crystal	space group	system	experiment	functional	remark	result
orthorhombic NbCo5PtAl	No. 38	-	-	DFT (PBEsol)	-	volume 12.0 Å³ per atom
tetragonal U2OsC2	No. 139	+2.4% (001) biaxial strain	-	DFT (PBEsol)	doubtful	spin polarisation near the Fermi level 13.48 %
Na4AgI5	R-3m	-	-	DFT (PBEsol)	-	energy of formation -1.18 eV per atom
monoclinic Cs8SeSTe2	No. 10	-	-	SCAN+rVV10	-	mean electron mass 0.33 electron masses
tetragonal Mn2PtPdNi2	No. 123	under 6 GPa pressure	-	vdW-DF-cx	-	net moment 1.44 μB per atom
Pd3Cu2In2	R-3m	-0.5% biaxial strain in the (0001) plane	-	HSEsol	-	volume 15.3 Å³ per atom
tetragonal LaBi2O4I	No. 123	-	-	evGW@r2SCAN	-	calculated band gap 2.47 eV
trigonal InAlPAs	No. 156	+3% [1-100] uniaxial strain, lateral dimensions fixed	-	r2SCAN+D3(BJ)	-	hole mass (harmonic mean over directions) 0.232 m_e; energy relative to the unstrained cell 8.138 meV/atom; uniaxial stress, positive in tension 3.628 GPa
tetragonal TiCoNiAl	No. 93	-	-	DFT (PBEsol)	-	volume 12.2 Å³ per atom
orthorhombic MnRu	No. 74	-	-	r2SCAN meta-GGA	-	volume 13.8 Å³ per atom
C2N2Se	Cmce	at 4 GPa	C2N2Se (Pbca) at ambient pressure: volume 20.38 Å³/atom (diffraction)	rVV10	-	volume 16.7 Å³ per atom
MoFe2Pt3	P4/mmm	-2.4% biaxial strain in the (001) plane, other dimensions held	-	MACE-MPA-0 (machine-learned potential)	-	energy relative to the unstrained cell 30.96 meV/atom; mean in-plane stress, positive in tension -15.16 GPa
hexagonal Sc3SnO2	No. 194	-	-	DFT (PBEsol)	-	density of states within about 0.4 eV of the Fermi level 0.488 states/eV per atom; shear modulus (Hill average) 81.02 GPa; Young's modulus (Hill average) 201.7 GPa; elastic constant C11 235.5 GPa; elastic constant C12 69.60 GPa; elastic constant C13 88.49 GPa
rhombohedral MgIn2SiO6	No. 148	-	-	r2SCAN+rVV10	-	hole mass (harmonic mean over directions) 2.162 m_e
monoclinic MnIr2	No. 12	-	-	r2SCAN meta-GGA	not the ground state; doubtful	density 18.71 g/cm³; mean distance to the nearest neighbour 2.550 Å; lattice constant a 9.633 Å; lattice constant b 2.674 Å; lattice constant c 6.238 Å; β of the conventional cell 103.8 °
orthorhombic CaMg2Ir	No. 63	-	-	HSE06 hybrid DFT	-	density of states within about 0.2 eV of the Fermi level 0.339 states/eV per atom
hexagonal CaRh3Ge2	No. 191	-	-	DFT-LDA	doubtful: it includes the strain energy of another functional's geometry	energy of formation -0.73 eV per atom
Lu2BiO2	I4/mmm	-	-	r2SCAN meta-GGA	-	density of states within about 0.2 eV of the Fermi level 0.108 states/eV per atom; shear modulus (Hill average) 37.14 GPa; Young's modulus (Hill average) 96.60 GPa; elastic constant C11 157.0 GPa; elastic constant C12 78.98 GPa; elastic constant C13 34.94 GPa
cubic PdTaF6	No. 225	under 6 GPa pressure	-	SCAN	doubtful: the average over energy may be far from the value at the Fermi level itself, and can even change the other way	density of states within about 0.2 eV of the Fermi level 0.909 states/eV per atom
rhombohedral Sc6UO12	No. 148	-	-	DFT (PBEsol)	-	elastic constant C13 107.8 GPa; elastic constant C33 278.5 GPa; elastic constant C44 80.89 GPa; Poisson's ratio (Hill average) 0.318; longitudinal speed of sound in a polycrystal 7.027 km/s; transverse speed of sound in a polycrystal 3.628 km/s
monoclinic Si2CGe	No. 8	-	-	r2SCAN meta-GGA	-	lattice constant a 12.96 Å; lattice constant b 3.453 Å; lattice constant c 8.449 Å; density 3.861 g/cm³; mean distance to the nearest neighbour 2.061 Å; β of the conventional cell 106.1 °
ZrWMn4	F-43m	-	-	DFT (PBEsol)	-	volume 12.9 Å³ per atom
monoclinic Cs2SrSnGeSe4	No. 8	-	-	AM05	doubtful	hole mass (harmonic mean over directions) 0.542 m_e
monoclinic Lu3SbO3	No. 12	-	-	DFT (PBEsol)	-	energy of formation -2.84 eV per atom